DFT results

Compound & Space group & System & Method & Quasi-particle gap from single-shot GW [eV] & lab value \\
\hline
NaAlTe2 & I-42d & atoms: as cut, against: water & G₀W₀@r2SCAN & 3.77 & - \\
As2Te2Se & R-3m & - & G₀W₀@r2SCAN & 0.67 & As2Te2Se (amorphous): optical gap = 1.2 eV (absorption gap extrapolated to 0 K) \\
Ca3WO6 & P2_1/c & - & G₀W₀@r2SCAN & 5.31 & band gap = 3.6 eV (powder, diffuse reflectance) \\
ZnSn(BO3)2 & R-3 & - & G₀W₀@r2SCAN & 6.12 & - \\